Computed values

[HSE] 15R-zinc(II) sulfide: volume = 20.0 Å³/atom; vs lab value: volume 19.85 Å³/atom (15-layer polytype, diffraction)
[rVV10] C₆H₂B₂Cl₂O₄ (P1̄), at p = 2 GPa: volume = 11.4 Å³/atom; vs lab value: C6H2B2Cl2O4 (P-1) at ambient pressure: volume 13.04 Å³/atom (100 K, diffraction)
[optB88-vdW] palladium silver bromide PdAgBr₆ (C2/m): volume = 27.2 Å³/atom
[r²SCAN] intermetallic AuAg₈ (I4/mmm), biaxial ε_∥ = +1.5%, (001) plane: volume = 17.5 Å³/atom
[r²SCAN] TiP-type HfAs (P63/mmc): volume = 19.7 Å³/atom
[PET-MAD-S 1.6 (machine-learned potential)] zirconium titanium molybdenum carbide Zr₂Ti₂MoC₄ (Cm): volume = 12.4 Å³/atom
[GGA-PBEsol] Zr4VGe3 (I4/mcm): volume = 17.8 Å³/atom
[PET-OMAD-S+D3(BJ) (machine-learned potential)] GaAl4AsSb4 (Imm2), at 2 GPa: volume = 26.0 Å³/atom